corundum-type V2O3 (R-3c), (0001) facet
functional: r²SCAN+rVV10
electron work function: 3.45 eV
experiment: V2O3 (R-3c): work function = 4.9 eV (photoemission spectroscopy)

Zr3As (Cmcm), (113) facet
functional: r²SCAN
surface energy: 1.81 J m-2

Y2Ir6B (Fm-3m)
functional: r²SCAN
shear elastic modulus: 123 GPa
Young's modulus of elasticity: 314 GPa

Ag23CuS8Br8 (Cm), (011) surface
functional: r²SCAN
surface energy: 0.21 J m-2

Sb2Se3 (P21/c)
functional: r²SCAN+rVV10
K_0: 20 GPa
experiment: Sb2Se3 (Pnma): bulk modulus = 32.7 GPa (powder, pressure-volume equation of state)

BiMg2AlMo6O24 (Pc)
functional: r²SCAN
magnetic moment: 0.00 μB/atom

CdAs2O6 (P321)
functional: r²SCAN+rVV10
shear elastic modulus: 87 GPa
Young's modulus of elasticity: 226 GPa

Ir2ZnAl (Fm-3m), (110) facet
functional: RPBE
ΔE_ads(CO) at the RPBE level: -2.08 eV

Li3Sb(OH)6Cl2 (R-3m), (01-12) surface
functional: r²SCAN+rVV10
surface energy: 0.46 J m-2

NaMg4Ta4WRu2 (P4/mmm)
functional: r²SCAN
K_0: 74 GPa

Ba4PdIn2O8 (I4/mmm)
functional: r²SCAN
enthalpy of formation: -2.24 eV per atom

Lu2Hf3 (Cmcm)
functional: r²SCAN
shear elastic modulus: 47 GPa
Young's modulus of elasticity: 117 GPa

BaYbO2 (R-3m)
functional: DFT-LDA
shear elastic modulus: 71 GPa
Young's modulus of elasticity: 176 GPa

M-type GdTaO4
functional: r²SCAN
magnetic moment: 0.00 μB/atom
experiment: saturation moment per atom = 1.147 μB (powder, saturating magnetisation at 2 K and 9 T)

CdGa4S7 (C2), substitutional P on the S site
functional: the study of a defect (r²SCAN, along one configuration coordinate)
acceptor-related photoluminescence bandwidth (room temperature): 0.43 eV
Huang–Rhys parameter S of the defect center: 24.2

BaGdB3C3 (Cmce)
functional: r²SCAN
enthalpy of formation: -0.44 eV per atom

ZnGa2Se2S2 (P-42_1m)
functional: r²SCAN
atomic volume: 22.4 Å^3/atom

Cs3K3Ge4O (P6_3mc)
functional: HSE
enthalpy of formation: -0.41 eV per atom

Zn2OH(OH) (Pmn2_1)
functional: r²SCAN
calculated energy band gap: 2.14 eV

AsSe2 (C2/m)
functional: HSE
calculated energy band gap: 1.15 eV

TiO(SO4)·H2O (P2_12_12_1)
functional: GW (G0W0@r²SCAN)
calculated energy band gap: 4.93 eV

NaSnSb2 (I-42d)
functional: r²SCAN
theoretical density: 5.13 g/cm^3
energy relative to competing phases: 192 meV atom⁻¹
E_coh: 2.41 eV per atom
DOS at the Fermi level: 0.53 per eV per atom

Zr4TeSe7 (P3m1)
functional: HSE
calculated smallest valence-to-conduction band separation at the same k-point: 0.85 eV
calculated electronic band gap E_g with SOC included: 0.48 eV

Mg4Ta6Mo6InGeC9 (Cm)
functional: r²SCAN
atomic volume: 13.8 Å^3/atom

FeSiN2 (Cc)
functional: r²SCAN
theoretical density: 4.54 g/cm^3
energy relative to competing phases: 72 meV atom⁻¹
E_coh: 5.46 eV per atom

Li2CdSiSe4 (Pmn21)
functional: r²SCAN+rVV10
magnetic moment: 0.00 μB/atom

SrCa2GeI2 (F222)
functional: G0W0@r²SCAN (with r²SCAN's spin-orbit coupling added)
calculated direct bandgap E_g,dir (G0W0 with SOC): 1.43 eV
calculated E_g,dir − E_g (G0W0+SOC): 0.00 eV

BaGeC (Cmcm)
functional: DFT-LDA
theoretical density: 5.28 g/cm^3
energy relative to competing phases: 8 meV atom⁻¹
DOS at the Fermi level: 0.28 per eV per atom

Li6ZnGeSi2Te2Se8 (C2)
functional: r²SCAN+rVV10
atomic volume: 23.8 Å^3/atom

SrSc2Hf2N5 (C2/m)
functional: r²SCAN
calculated energy band gap: 0.00 eV

CuNi3Te4 (C2/m), (10-1) facet, no spin
functional: r²SCAN+rVV10
surface energy: 0.38 J m-2

ZnSc3GaAl2O10 (Cm)
functional: r²SCAN
magnetic moment: 0.00 μB/atom